Simulation summary

We ran r²SCAN on ordered ErGa0.5Al1.5(10-11) (R-3m, no. 166) and found that its surface formation energy is 1.39 J/m2. We ran r2SCAN+rVV10 on zircon-type lutetium vanadate(100) and found that its surface formation energy is 0.84 J/m2. When In2V2O7 (Cm, no. 8) is calculated with HSEsol, the calculated VBM–CBM gap is 2.09 eV. When Ru_Sb in SbS2 (C2/m, no. 12) is calculated with the study of a defect (r2SCAN+rVV10, against HSE06's band edges), the defect formation energy at mid-gap under the most favorable growth conditions is 1.77 eV. We ran HSE on In2Ga3As3S3 (Pmm2) and found that its calculated VBM–CBM gap is 1.63 eV. When the (112) surface of La4Ge5Si2 (P2/m) is calculated with r²SCAN, the surface formation energy is 0.75 J/m2. When SrNiAl2 (Cmcm) is calculated with r²SCAN, the average volume per atom is 20.8 Å^3/atom. When NaZn2GaSe4 (I-4, no. 82) is calculated with r2SCAN+rVV10, the formation energy per atom is -0.84 eV per atom. When TmRh3B (Pm-3m) is calculated with r²SCAN, the average volume per atom is 14.2 Å^3/atom. Experiment gives TmRh3B (Pm-3m) a volume of 14.24 Å³/atom (diffraction). When Sr23MgZr4O32 (Cm, no. 8) (NM calculation) is calculated with r²SCAN, the average volume per atom is 17.2 Å^3/atom. When scheelite-type samarium orthoarsenate is calculated with r²SCAN (remark: 4f moments left out), the net magnetic moment μ is 0.00 μB per atom. We ran r²SCAN on tin(II) tetraborate (SnB4O7) (Pmn2_1, no. 31) and found that its calculated VBM–CBM gap is 4.07 eV.